We ran PBE+D3(BJ) on 2H-WSe₂ and found that its harmonic average of the effective mass of holes over crystal directions is 0.830 mₑ. When WSe2 (monolayer, P63/mmc) is measured, the hole mass is 0.45 m_e (monolayer, temperature dependence of Shubnikov-de Haas oscillation amplitude).
We ran DFT (PBEsol) on ordered Hg₀.₅Zn₀.₅S (P3m1, No. 156) and found that its harmonic average of the effective mass of holes over crystal directions is 0.186 mₑ.
When ordered AlAs₀.₅Sb₀.₅ (R3m, No. 160) is calculated with DFT-LDA, the harmonic average of the effective mass of holes over crystal directions is 0.193 mₑ.
When ordered Al₀.₅Ga₀.₅As (P3m1, No. 156) ((3+3) SL) is calculated with GLLB-SC, the harmonic average of the effective mass of holes over crystal directions is 0.219 mₑ.